Calculated properties

With r²SCAN, we obtain for tetragonal As1 Zr2 (space group I4/mmm, no. 139) a formation energy of -1.01 eV per atom.

Calculations on cubic F3 Ga1 Mg1 (space group Pm3̄m, no. 221) with r²SCAN yield a formation energy of -2.88 eV per atom.

Calculations on tetragonal B2 C3 Rh2 Th3 (space group I4/mmm, no. 139) with r²SCAN yield a formation energy of -0.67 eV per atom.

Calculations on tetragonal Ir2 Mg1 Sb2 Zr1 (space group P4̄m2, no. 115) with r²SCAN yield a formation energy of -0.74 eV per atom.

Calculations on tetragonal F1 Mg3 Sb1 Sn1 Sr1 (space group P4/nmm, no. 129) with r²SCAN yield a formation energy of -1.33 eV per atom.

With r²SCAN, we obtain for hexagonal B1 Pr1 Pt4 (space group P6/mmm, no. 191) a formation energy of -0.85 eV per atom.

Calculations on NpPd2Ge2 (space group I4/mmm) with r²SCAN yield a formation energy of -0.71 eV per atom.

With r²SCAN, we obtain for orthorhombic Cs2 F4 Mg1 (space group Pnma, no. 62) a formation energy of -3.28 eV per atom.

Calculations on monoclinic As4 Ne1 O6 Xe1 (space group Cm, no. 8) with vdW-DF3-opt2 yield a formation energy of -1.09 eV per atom.

With r²SCAN, we obtain for Y2Ni2In (space group Cmmm) a formation energy of -0.54 eV per atom.

With r²SCAN, we obtain for cubic Ac2 Ce2 O7 (space group Fd3̄m, no. 227) a formation energy of -3.69 eV per atom.

With r²SCAN, we obtain for D022 TaPd₃ (space group I4/mmm, no. 139) a formation energy of -0.48 eV per atom. When TaPd3 (I4/mmm) is measured, the formation enthalpy is -144.4 kJ/mol, or -0.3742 eV/atom (direct synthesis calorimetry at 1473 K).

Calculations on orthorhombic Er2 Ni1 Sn6 (space group Cmmm, no. 65) with LDA yield a formation energy of -0.52 eV per atom.

With r²SCAN, we obtain for tetragonal Fe1 Ru3 Si4 (space group P4/mmm, no. 123) a formation energy of -0.53 eV per atom.

With r2SCAN+rVV10, we obtain for CsPaO3 (space group P63/mmc) a formation energy of -3.27 eV per atom.

Calculations on Zr4Ir2In5 (space group P2/m) with r²SCAN yield a formation energy of -0.61 eV per atom.